First-principles data

With RPBE, we obtain for Sr4Ge2O (010) (No. 11) an adsorption energy of N by RPBE of -0.09 eV.

Calculations on NiBi3 (100) (No. 204) (without spin polarization) with r2SCAN+rVV10 yield a work function of 4.3 eV.

With r²SCAN, we obtain for HfNiAl (11-21) (No. 189) an adsorption energy of H by r2SCAN of -1.13 eV.

Calculations on Zr6RuO (100) (No. 26) with r²SCAN yield a surface energy of 1.7 J/m2.

Calculations on RaTiO3 (No. 160) with HSE yield a calculated band gap of 4.3 eV.

Calculations on AgCSO3F3 (R-3) with derived from HSE06, and from the study of self-trapping (r2SCAN+rVV10, with the carrier's self-interaction removed), with any spin-orbit correction yield a calculated band gap, with any spin-orbit shift, less the depth of the self-trapped hole's level of 2.68 eV.

Calculations on the (101) surface of CuMg2InTe4 (I-42m) with r2SCAN+rVV10 yield a surface energy of 0.5 J/m2.

With r²SCAN, we obtain for Ti4AlGe7 (No. 119) a bulk modulus of 119 GPa.

Calculations on CaWO4 (No. 13) with r2SCAN+U yield a volume of 13 Å³/atom. Experimentally, CaWO4 (I41/a) has a volume of 13.03 Å³/atom (diffraction).

Calculations on RuCd3In8Sn4As16 (No. 119) with r2SCAN+rVV10 (remark: the magnetic order is undecided) yield a largest atomic moment of 0.22 μB, a magnetisation of 0.00 T, a size of the spin polarisation at Fermi level of 0.00 % and a lead of parallel spins over the best other order of -1 meV per magnetic atom.

With r²SCAN, we obtain for Ti13Pb3 (Pmm2) a bulk modulus of 100 GPa.

With r2SCAN+rVV10, we obtain for C2N2 (Pa-3) a magnetic moment of 0.0 μB/atom.

Calculations on the (01-1) surface of Dy12Ge5S28 (P1) with r2SCAN+rVV10 yield a surface energy of 0.8 J/m2.

Calculations on ZrP2 (No. 62) (without spin polarization) with r²SCAN yield a density of 5.03 g/cm³, a cohesive energy of 5.24 eV/atom and a states at Fermi level of 0.127 per eV per atom. As measured, ZrP2 (Pnma) has a density of 5.098 g/cm³ (X-ray).

With r2SCAN+D4, we obtain for Sb3AsTe6 (20-3) (No. 11) a surface energy of 0.2 J/m2.

With QSGW with the vertex, we obtain for Bi2Se3 (No. 166) a band gap by QSGW with the vertex of 0.69 eV and a least direct gap by QSGW with the vertex of 0.69 eV. In the lab, Bi2Se3 (R-3m) shows a band gap of 0.27 eV (tetradymite, 298 K) and a band gap of 0.3 eV (298 K).

With r²SCAN, we obtain for the (10-14) surface of Ta3MnFe8 (R3m) a surface energy of 2.9 J/m2.

With GGA-PBEsol, we obtain for the (130) surface of Ta3AlC (Cmcm) a surface energy of 2.5 J/m2.

With r2SCAN+rVV10, we obtain for GdTe3 (No. 63) a density of 7.40 g/cm³, an energy above competing phases of -19 meV/atom, a cohesive energy of 4.04 eV/atom and a states at Fermi level of 0.20 per eV per atom.

With r²SCAN, we obtain for Mg2Ge2As3P (No. 5) a bulk modulus of 62 GPa.

With r²SCAN, we obtain for monoclinic TaNi3 a formation energy of -0.3 eV/atom.

Calculations on InGa2P3 (No. 9) with derived from a search for surface states (r2SCAN) (remark: may differ on a face or cut of like energy) yield a share of the crystal's semilocal gap that the face keeps of 82 %.

Calculations on YbCuAl2 (10-11) (No. 166) with r²SCAN (remark: on the YbAl side of (10−11), next to Al and Yb) yield an energy of CH4's fragments side by side in r2SCAN of -0.24 eV.

With r2SCANh, we obtain for Be2TeS (No. 122) a magnetic moment of 0.0 μB/atom.